Formula & Space group & Case & expt. & Method & Remark & Result \\
\hline
WC-type niobium nitride & P-6m2, No. 187 & - & NbN (hexagonal epsilon-NbN, P63/mmc): bulk modulus 360 GPa (powder, synchrotron XRD in diamond-anvil cell) & DFT (r2SCAN) & - & bulk modulus 332 GPa \\
WRuCo$_2$ & P4/mmm, No. 123 & - & - & HSE12s & - & bulk modulus 325 GPa \\
AlCu & P6/mmm & +1.2% uniaxial strain along [1-100] & - & SevenNet-0 (machine-learned potential) & - & lowest optical phonon at the zone centre (negative if imaginary) -91.98 cm⁻¹ \\
cinnabar (mercury sulfide) & - & - & bulk modulus 19.4 GPa (α (cinnabar), 298 K) & PET-OMAD-S (machine-learned potential) & - & bulk modulus 24 GPa \\
NbRhSi & F-43m, No. 216 & - & NbRhSi (Pnma): volume 14.48 Å³/atom (diffraction) & DFT (r2SCAN) & - & volume 17 Å³ per atom \\
PdCu$_4$Sn & F-43m, No. 216 & - & - & PET-OMAD-S (machine-learned potential) & - & shear modulus (Hill average) 32.57 GPa; Young's modulus (Hill average) 90.22 GPa; elastic constant C11 164.4 GPa; elastic constant C12 113.7 GPa; elastic constant C44 38.51 GPa; Poisson's ratio (Hill average) 0.385 \\
half-Heusler ZrCoAs & - & (001) plane strained biaxially by -2.4% & - & r2SCAN-L & - & energy relative to the unstrained cell 20.05 meV/atom; mean in-plane stress, positive in tension -8.090 GPa \\
Ga5PAs4 & I-4 & - & - & DFT (PBEsol) & - & elastic constant C13 51.28 GPa; elastic constant C33 114.4 GPa; elastic constant C44 57.34 GPa; Poisson's ratio (Hill average) 0.242; Vickers hardness (empirical estimate) 6.813 GPa; longitudinal speed of sound in a polycrystal 5.095 km/s \\
ordered Zr$_2$CS$_{0.5}$Se$_{0.5}$ & P-6m2, No. 187 & - & - & vdW-DF2 & - & density of states within about 0.2 eV of the Fermi level 0.243 states/eV per atom \\
Sc$_3$AuGa$_3$Si$_2$ & P-62m, No. 189 & - & - & hybrid DFT (HSE06) & doubtful: it includes the strain energy of another functional's geometry & energy of formation -0.6 eV per atom \\
VNb$_2$C$_2$ & Immm, No. 71 & - & - & HSEsol+SOC & - & calculated band gap 0.0 eV \\
NiSi$_2$P$_3$ & Imm2, No. 44 & +3% strain applied along the [100] axis & - & PBEsol+DMFT & - & largest lasting moment of a d shell in the paramagnet 0.119 μB; largest instantaneous moment of a d shell 0.991 μB; mass enhancement of the quasiparticles 1.291 \\